At the r²SCAN level, HfNi6As in P4/mmm shows a volume of 11.9 Å3/atom.

According to HSE06, La4FeCuCo2Ge8 in Cm (at 7.5 GPa) has a volume of 18.1 Å3/atom.

Experimentally, unstrained Si3N4 (P63/m) has a volume of 10.39 Å³/atom (150 K, diffraction). At the HSE06 level, γ-Si3N4 (-1.5% biaxial strain parallel to (111)) shows a volume of 8.0 Å3/atom.

At the HISS level, CaCu2O3 in Pmmn shows a volume of 12.2 Å3/atom.

At the r2SCAN+SOC level, Lu2ZnGe2 in Immm shows a volume of 19.8 Å3/atom.

At the vdW-DF2 level, W2MoO6 in P-31m shows a volume of 11.7 Å3/atom.

As measured, unstrained InSb (F-43m) has a volume of 34.12 Å³/atom (diffraction). According to LDA, zinc blende InSb (+0.8% biaxial strain parallel to (110)) has a volume of 34.0 Å3/atom.

Measurements on CdS (F-43m) find a volume of 24.81 Å³/atom (diffraction). At the r2SCANh level, B1 CdS shows a volume of 20.2 Å3/atom.

At the PET-MAD-S 1.6 (machine-learned potential) level, CsHgAlP2 in C2/m shows a volume of 28.7 Å3/atom.

According to GGA-PBEsol, SrSnNb2O6 in R3m (at 4 GPa) has a volume of 13.4 Å3/atom.

At the PET-OMat-S (machine-learned potential) level, LiTbNiSn in F-43m shows a volume of 17.7 Å3/atom.

At the MACE-MPA-0 (machine-learned potential) level, FeNi4 in I4/m shows a volume of 11.1 Å3/atom.